Simulation summary

HSE run on tetragonal Sc2Ni9Ga (P4/mmm, tetragonal), (001) plane strained biaxially by -1.2% (remark: doubtful: the cells may be in different spin or electronic states, so their differences needn't come from the stated change) finished: density of states within about 0.4 eV of the Fermi energy = 0.305 states/eV per atom, spin polarisation in the vicinity of the Fermi level = -39.56 %, largest local spin magnetic moment μ_spin = 0.580 μB, strain-induced change in total energy = 2.040 meV per atom, half-trace of the in-plane stress tensor (compression negative) = -2.146 GPa
rSCAN run on rhombohedral HgGaSbTe (R3m, rhombohedral) finished: theoretical energy band gap = 0.0 eV
vdW-DF3-opt1 run on pyrite-type lead dioxide (Pa-3, cubic) finished: speed of sound (longitudinal, polycrystalline) = 4.776 km s⁻¹, polycrystalline transverse sound velocity = 2.455 km s⁻¹, Debye temperature from elastic constants = 349.4 K
TASK run on Ga4Al3NAs6 (R3m) finished: directionally averaged hole effective mass (harmonic mean) = 0.235 mₑ
WC run on orthorhombic HgMgSeTe (Pmn21, orthorhombic) finished: theoretical minimum direct band gap = 0.245 eV
rVV10 run on monoclinic C2H6Zn (P21/c, monoclinic) finished: mean atomic volume = 10 Å³ per atom
r²SCAN run on tetragonal Ba2Cu2AsSbF2 (P4mm, tetragonal) finished: density of states within about 0.2 eV of the Fermi energy = 0.346 states/eV per atom
GGA-PBEsol run on Ti5Cu7 (P-3m1) (remark: doubtful) finished: largest local spin magnetic moment μ_spin = 0.527 μB
rev-vdW-DF2 run on Cl (Cmce), at 3 GPa finished: mean atomic volume = 22 Å³ per atom [experiment: Cl (Cmce) at ambient pressure: volume = 28.86 Å³/atom (113 K, diffraction)]
TASK run on rhombohedral Mg2YSbO6 (R3, rhombohedral), [0001]–[1-100] shear strain: +3.6% finished: m_e* = 0.62 mₑ
GGA-PBEsol run on trigonal CSi2 (P3m1, trigonal) finished: theoretical energy band gap = 0.0 eV
AM05 run on tetragonal LuNb2Al4 (I4/mmm, tetragonal), (001) plane strained biaxially by +2% finished: density of states within about 0.2 eV of the Fermi energy = 0.535 states/eV per atom
PET-OMAD-S (machine-learned potential) run on monoclinic BiSbSe3 (C2/m, monoclinic) (remark: doubtful: it relaxed to a cell whose proportions differ from the given one's by over 8%) finished: mean atomic volume = 27 Å³ per atom
PBEsol+SOC run on trigonal BaFeRhO6 (P312, trigonal) (remark: doubtful) finished: net spin moment = 0.1 μ_B/atom
GGA-PBEsol run on tetragonal MnRh2In (P4/mmm, tetragonal) finished: net spin moment = 1.1 μ_B/atom
r²SCAN run on cubic Ti3InN (Pm-3m, cubic) finished: a-axis lattice constant = 4.188 Å, density ρ = 6.160 g/cm^3, average nearest-neighbour interatomic distance = 2.267 Å, shortest bond length from In to its first coordination sphere = 2.961 Å, largest In–ligand distance in the first coordination shell = 2.961 Å [experiment: a = 4.19 Å (powder), density = 6.15 g/cm³ (cubic, X-ray density)]
MACE-MPA-0 (machine-learned potential) run on rhombohedral CaPbC2O6 (R-3, rhombohedral) finished: elastic stiffness coefficient c44 = 25.02 GPa, ν_VRH = 0.338, speed of sound (longitudinal, polycrystalline) = 4.697 km s⁻¹, polycrystalline transverse sound velocity = 2.322 km s⁻¹, Debye temperature from elastic constants = 322.2 K
PET-OMAD-S+D3(BJ) (machine-learned potential) run on C38H22 (P21/c), at 2 GPa finished: mean atomic volume = 9 Å³ per atom [experiment: C38H22 (P21/c) at ambient pressure: volume = 10.64 Å³/atom (173 K, diffraction)]
GLLB-SC run on rhombohedral TeO3 (tellurium trioxide) (R-3c, rhombohedral) finished: theoretical energy band gap = 3.1 eV [experiment: optical gap = 3.1 eV (at an unstated temperature, by diffuse reflectance)]
r²SCAN run on rhombohedral SrY4Se5 (R-3m, rhombohedral), [0001]–[1-100] shear strain: +1.5% finished: average nearest-neighbour interatomic distance = 2.881 Å, shortest bond length from Sr to its first coordination sphere = 3.035 Å, largest Sr–ligand distance in the first coordination shell = 3.075 Å
r²SCAN run on orthorhombic PtPdNi5 (Imm2, orthorhombic) finished: net spin moment = 0.6 μ_B/atom
rMS-RPBEl run on cubic TmCd3 (Pm-3m, cubic) finished: density of states within about 0.2 eV of the Fermi energy = 2.132 states/eV per atom, average Fermi velocity = 2.214 10⁵ m/s, spin polarisation in the vicinity of the Fermi level = -71.37 %, largest local spin magnetic moment μ_spin = 1.352 μB
GGA-PBEsol run on CrTlF6 (R-3), on the lattice of MoTlF6 finished: elastic stiffness coefficient c11 = 1.49 GPa, elastic stiffness coefficient c12 = -1.96 GPa, elastic stiffness coefficient c13 = -1.13 GPa, elastic stiffness coefficient c33 = 4.21 GPa, elastic stiffness coefficient c44 = 1.97 GPa, largest local spin magnetic moment μ_spin = 0.876 μB
HSE run on rhombohedral NbAl5 (R32, rhombohedral) finished: elastic stiffness coefficient c33 = 285.8 GPa, elastic stiffness coefficient c44 = 103.4 GPa, ν_VRH = 0.184, speed of sound (longitudinal, polycrystalline) = 7.715 km s⁻¹, polycrystalline transverse sound velocity = 4.801 km s⁻¹, Debye temperature from elastic constants = 623.0 K
PET-OMAD-S (machine-learned potential) run on rhombohedral Ti2CoNiSi2 (R3m, rhombohedral), (0001) plane strained biaxially by +1% finished: strain-induced change in total energy = 2.253 meV per atom, half-trace of the in-plane stress tensor (compression negative) = 2.454 GPa
PET-OMat-S (machine-learned potential) run on tetragonal ZnTaNi2 (P4/mmm, tetragonal) finished: mean atomic volume = 13 Å³ per atom
PBEsol+SOC run on hexagonal Ni3Co (P63/mmc, hexagonal), (0001) plane strained biaxially by +2.4% finished: density of states within about 0.2 eV of the Fermi energy = 1.623 states/eV per atom, largest local spin magnetic moment μ_spin = 1.757 μB, maximum on-site orbital magnetic moment (absolute value) = 0.091 μB [experiment: unstrained Ni3Co (Fm-3m): ordered moment = 1.9 μB (for Co, neutron diffraction)]
BEEF-vdW run on Ag3AuIn8 (P422) finished: density of states within about 0.4 eV of the Fermi energy = 0.366 states/eV per atom
r²SCAN run on tetragonal Sr2Pt4AgSb3 (P-4m2, tetragonal), -4.5% axial strain in the [001] direction (remark: doubtful) finished: strain-induced change in total energy = 9.645 meV per atom
DFT-LDA run on monoclinic CsRbI2O6 (Pm, monoclinic), lattice parameters set to CsKI2O6 values finished: theoretical minimum direct band gap = 2.982 eV
GW (G0W0@PBE) run on trigonal MgCd2Zn3S6 (P3m1, trigonal) finished: theoretical minimum direct band gap = 2.487 eV
HSE run on tetragonal LiLuO2 (I41/amd, tetragonal) finished: mean atomic volume = 12 Å³ per atom